Calculations on wurtzite InSb (+1.8% shear deformation between [11̄00] and [0001]) with PET-OMat-S (machine-learned potential) (remark: without LO-TO splitting) yield a highest phonon wavenumber at q = 0 (without LO–TO splitting) of 163 1/cm. In the lab, unstrained InSb (zinc blende, F-43m) shows a highest zone-centre phonon of 180 cm⁻¹ (Raman spectroscopy).

Calculations on tetragonal CuZn₂AlS₄ (space group I4̄) with GGA-PBEsol (remark: without LO-TO splitting) yield a highest phonon wavenumber at q = 0 (without LO–TO splitting) of 437 1/cm.

With HSE, we obtain for Sc2SeP (space group R-3m) (remark: without LO-TO splitting) a highest phonon wavenumber at q = 0 (without LO–TO splitting) of 353 1/cm.

With vdW-DF2, we obtain for orthorhombic VNO₂F₆ (space group Cmmm) (remark: without LO-TO splitting) a highest phonon wavenumber at q = 0 (without LO–TO splitting) of 2186 1/cm.

With PET-OMAD-S (machine-learned potential), we obtain for tetragonal LaPdZnSi₂ (space group I4̄m2) (fixed LaPdZnGe₂ cell) (remark: without LO-TO splitting) a highest phonon wavenumber at q = 0 (without LO–TO splitting) of 343 1/cm.

Calculations on α-PbO₂ (space group Pbcn) (+1.2% shear deformation between [001] and [100]) with r²SCAN (remark: without LO-TO splitting) yield a highest phonon wavenumber at q = 0 (without LO–TO splitting) of 623 1/cm. Experimentally, unstrained PbO2 (P42/mnm) has a highest zone-centre phonon of 653 cm⁻¹ (Raman).

With GGA-PBEsol, we obtain for Al4P2AsSb (space group Pmm2) (remark: without LO-TO splitting) a highest phonon wavenumber at q = 0 (without LO–TO splitting) of 399 1/cm.

Calculations on tetragonal CrNi₂Ag (space group P4/mmm) with r²SCAN (remark: without LO-TO splitting) yield a highest phonon wavenumber at q = 0 (without LO–TO splitting) of 304 1/cm.

With GGA-PBEsol, we obtain for tetragonal YInSc₂Te₂ (space group P4mm) (+1.6% (001) biaxial strain, out-of-plane dimension fixed) (remark: without LO-TO splitting) a highest phonon wavenumber at q = 0 (without LO–TO splitting) of 253 1/cm.

Calculations on ScInTeS5 (space group P1) with GGA-PBEsol (remark: without LO-TO splitting) yield a highest phonon wavenumber at q = 0 (without LO–TO splitting) of 377 1/cm.

Calculations on wurtzite CdSe (space group P6₃mc) with GGA-PBEsol (remark: without LO-TO splitting) yield a highest phonon wavenumber at q = 0 (without LO–TO splitting) of 184 1/cm.

With PET-OMat-S (machine-learned potential), we obtain for V2GaC (space group R3m) (remark: without LO-TO splitting) a highest phonon wavenumber at q = 0 (without LO–TO splitting) of 691 1/cm.